RhAl6Ge2 [P-62m] / r2SCAN / density of states within about 0.2 eV of the Fermi energy 0.174 states/eV per atom
delafossite RhPdO$_2$ (10$\bar{1}$0), slab thickness = 4.4 Å / MS-PBEl / density of states within about 0.2 eV of the Fermi energy 0.642 states/eV per atom
intermetallic BaAu$_2$Ga$_2$ [I4/mmm] / MGGAC / density of states within about 0.2 eV of the Fermi energy 0.538 states/eV per atom
intermetallic Fe$_8$Ir [I4/mmm] / PBEsol / density of states within about 0.2 eV of the Fermi energy 0.913 states/eV per atom / spin polarization around the Fermi energy 30.11 % / Hill shear modulus 99.66 GPa / Hill Young's modulus E$_H$ 258.7 GPa / elastic stiffness constant C$_{11}$ 293.0 GPa / elastic stiffness constant C$_{12}$ 172.7 GPa
zirconium titanium arsenide (ZrTiAs) [I4/mmm], (100) slab, slab thickness = 5.6 Å / HISS / density of states within about 0.2 eV of the Fermi energy 0.687 states/eV per atom
YPo [Fm$\bar{3}$m] / PBEsol / density of states within about 0.2 eV of the Fermi energy 0.645 states/eV per atom / average electron speed at the Fermi level 7.136 10⁵ m/s
Mg2Ru2Sn [P4/mbm] / SG4 / density of states within about 0.2 eV of the Fermi energy 0.914 states/eV per atom
intermetallic CaCu$_2$Al$_2$ (100) [P4/nmm], slab thickness = 8.3 Å / r2SCAN+rVV10 (remark: doubtful) / density of states within about 0.2 eV of the Fermi energy 0.505 states/eV per atom
erbium titanium silicide (ErTiSi) [P4/nmm] / PBEsol / density of states within about 0.2 eV of the Fermi energy 3.044 states/eV per atom / spin polarization around the Fermi energy -66.24 % / maximum spin magnetic moment on a single atom 2.571 μB; vs measured: ordered moment 8.4 μB (for Er, 2 K, neutron powder diffraction)
PdSn, (110) film, about 10 Å thick / BEEF-vdW (remark: doubtful) / density of states within about 0.2 eV of the Fermi energy 0.360 states/eV per atom
intermetallic Ir$_3$Ni (110) [P4/mmm], slab thickness = 3.8 Å / PBEsol / density of states within about 0.2 eV of the Fermi energy 1.843 states/eV per atom
magnesium lanthanum rhodium silicide (MgLaRhSi$_2$) [I$\bar{4}$m2], (100) slab, slab thickness = 4.1 Å / vdW-DF-cx / density of states within about 0.2 eV of the Fermi energy 0.673 states/eV per atom
intermetallic W$_2$IrRh (100) [I4/mmm], slab thickness = 3.9 Å / r2SCAN+D3(BJ) / density of states within about 0.2 eV of the Fermi energy 0.839 states/eV per atom
Sr2Ga2Ge [C2/m], (010) surface, 8.4 Å film / optPBE-vdW / density of states within about 0.2 eV of the Fermi energy 0.683 states/eV per atom
MgAu6Zn5 [Immm], (001) surface, 13.1 Å film / BEEF-vdW / density of states within about 0.2 eV of the Fermi energy 0.272 states/eV per atom
La4Te3S [R-3m], (11-20) surface, 8.7 Å film / r2SCAN / density of states within about 0.2 eV of the Fermi energy 0.710 states/eV per atom
BaGa4 [I4/mmm] / HSE06 / density of states within about 0.2 eV of the Fermi energy 0.218 states/eV per atom
intermetallic HfIrCoAl (110) [F$\bar{4}$3m], slab thickness = 8.7 Å / PBEsol / density of states within about 0.2 eV of the Fermi energy 0.605 states/eV per atom / maximum spin magnetic moment on a single atom 0.000 μB
silver chromium telluride (AgCrTe$_2$) [R$\bar{3}$m] / LDA / density of states within about 0.2 eV of the Fermi energy 0.170 states/eV per atom / average electron speed at the Fermi level 3.238 10⁵ m/s / spin polarization around the Fermi energy 76.75 % / maximum spin magnetic moment on a single atom 3.471 μB
TiCoGeSi [Pmn2$_1$] / WC / density of states within about 0.2 eV of the Fermi energy 0.550 states/eV per atom
intermetallic Ti$_5$Ru$_4$Al [P4/mmm] / HISS / density of states within about 0.2 eV of the Fermi energy 0.384 states/eV per atom
lithium strontium zinc fluoride (LiSrZnF$_6$) [P312], (11$\bar{2}$0) slab, slab thickness = 10.3 Å / PBEsol / density of states within about 0.2 eV of the Fermi energy 0.953 states/eV per atom
intermetallic PtAuAg$_2$ (11$\bar{2}$0) [R$\bar{3}$m], slab thickness = 4.2 Å / optB88-vdW (remark: doubtful) / density of states within about 0.2 eV of the Fermi energy 0.570 states/eV per atom
Ni2SnSb [P-6m2] / LDA / density of states within about 0.2 eV of the Fermi energy 0.504 states/eV per atom / average electron speed at the Fermi level 6.452 10⁵ m/s
intermetallic Ni$_3$Sn$_4$ (10$\bar{1}$1) [R$\bar{3}$m], slab thickness = 10.5 Å / optB86b-vdW / density of states within about 0.2 eV of the Fermi energy 0.547 states/eV per atom
tin germanide (SnGe) [P6$_3$mc] / LDA / density of states within about 0.2 eV of the Fermi energy 0.050 states/eV per atom
gold antimonide (Au$_2$Sb) [P6$_3$/mmc] / r2SCAN / density of states within about 0.2 eV of the Fermi energy 0.315 states/eV per atom
intermetallic Ca$_5$PdAg$_4$ (101) [P4/mmm], slab thickness = 10.6 Å / optB88-vdW / density of states within about 0.2 eV of the Fermi energy 0.567 states/eV per atom
Ir [R-3m], (0001) surface, 13.3 Å film / PBEsol / density of states within about 0.2 eV of the Fermi energy 1.214 states/eV per atom
gallium germanide (Ga$_5$Ge) [Cmmm], (100) slab, slab thickness = 11.7 Å / LDA (remark: doubtful) / density of states within about 0.2 eV of the Fermi energy 0.409 states/eV per atom
intermetallic InBi (010) [Pmmn], slab thickness = 11.3 Å / r2SCAN (remark: doubtful) / density of states within about 0.2 eV of the Fermi energy 0.525 states/eV per atom
titanium nickel silicide (Ti$_3$Ni$_2$Si$_4$) [C2/m], (001) slab, slab thickness = 6.8 Å / v2-sregTM / density of states within about 0.2 eV of the Fermi energy 0.737 states/eV per atom